Computed values

CoHf(BO3)2 (space group R-3) | HSE06 | volume 9.9 Å³ per atom
1T-titanium ditelluride (space group P-3m1) | rev-vdW-DF2 | volume 26.5 Å³ per atom [measured: volume 26.76 Å³/atom (diffraction)]
HoBeSi (space group P63/mmc) | r2SCAN | volume 17.2 Å³ per atom
strontium hexafluorogermanate (space group R-3) | r2SCAN | volume 12.2 Å³ per atom
Nb<sub>4</sub>ZrO<sub>8</sub> (space group P-6m2) | r2SCAN | volume 12.3 Å³ per atom
IrO2H (space group R-3m) | r2SCAN | volume 9.4 Å³ per atom
SnCd<sub>4</sub>Mg<sub>10</sub>Te<sub>16</sub> (space group Pma2) | r2SCAN+rVV10 | volume 34.1 Å³ per atom
SnRh<sub>3</sub>Sc<sub>4</sub> (space group P4/mmm) | r2SCAN | volume 18.2 Å³ per atom
vanadium arsenide (space group P6<sub>3</sub>/mmc) | PBEsol | volume 14.6 Å³ per atom
ordered Hf<sub>1.5</sub>Ti<sub>0.5</sub>N (space group Amm2) | r2SCAN | volume 14.6 Å³ per atom
Cs2CuNbTe4 (space group Fddd) | r2SCANh | volume 40.7 Å³ per atom
NiCu2Be3 (space group P-3m1) | r2SCAN | volume 9.3 Å³ per atom
AcY<sub>4</sub>BaO<sub>8</sub> (space group Pmn2<sub>1</sub>) | r2SCAN | volume 15.4 Å³ per atom
TaN (space group Pm) | r2SCAN | volume 11.1 Å³ per atom [measured: TaN (P6/mmm): volume 11.28 Å³/atom (diffraction)]
InSb<sub>2</sub>Te<sub>4</sub> (space group R-3m) | r2SCAN+rVV10 | volume 31.7 Å³ per atom
Sr<sub>3</sub>Ge<sub>2</sub>As<sub>4</sub> (space group C2/c) | r2SCAN | volume 27.5 Å³ per atom [measured: Sr3Ge2As4 (P21/c): volume 27.21 Å³/atom (diffraction)]